| Crystal | Space group | Case | Functional | Remark | Result |
|---|---|---|---|---|---|
| CoTeO4 | P21/c | - | r²SCAN+U | - | volume per atom 11.2 A^3/atom |
| MnSc2O4 | Fd-3m, #227 | - | r²SCAN+U | - | enthalpy of formation -3.38 eV per atom |
| Zn3Mn9O16 | P-4m2 | element: O, u: Mn 3.9 | r²SCAN+U with 3.9 eV on Mn | - | surface V_O formation energy 2.41 eV |
| (0001)-oriented Ag18FeN6Se5O18 surface | P3, #143 | - | r²SCAN | may be polar | surface energy γ 0.70 J m⁻² |
| In7AlAs8 | F-43m, #216 | Cd substituting for Al | a hydrogen-like model (on r²SCAN+rVV10's band mass) | a hydrogen-like estimate | acceptor energy level EA measured from the top of the valence band 0.04 eV; ionization energy of the deepest defect level, measured from the nearer band edge 0.04 eV |
| CuCdAlTe3 | C222_1, #20 | - | an optimally tuned hybrid (PBE-based, with a spin-orbit correction) | - | excess of the minimum direct energy gap over Eg as predicted by the optimally tuned hybrid 0.00 eV |
| iron trigallide (FeGa3) | P4_2/mnm, #136 | N interstitial defect | r²SCAN | - | binding energy of an extra nitrogen atom to the host lattice -1.18 eV; volume occupied by a single inserted N atom 11.7 Å^3; net cell magnetic moment change ΔM for one added N atom 1 μ_B |
| (010)-oriented Ca2BiCrO6 surface | Cmc2_1, #36 | on: anion | r²SCAN+U | - | adsorption energy E_ads of CH3 on a surface anion 0.41 eV |
| Ti5TaC5 | C2/m, #12 | - | r²SCAN | - | volume per atom 11.2 A^3/atom |
| (211)-oriented MgTiAu2 surface | Fm-3m, #225 | - | r²SCAN | - | workfunction 3.99 eV |
| C49 zirconium disilicide | - | face: (0 1 0), rich: Si | r²SCAN | - | γ_(010) (most stable termination, Si-rich limit) 1.62 J m⁻²; work function of the energetically preferred (010) termination in the silicon-rich limit 4.40 eV |
| Ba2SiSe2S2 | P2_1/m, #11 | - | an estimate of Ce³⁺'s light (PBEsol ΔSCF and a learned potential's force constants, scaled to measurement) | - | est. Ce(III) 5d-to-4f transition energy in emission 2.98 eV |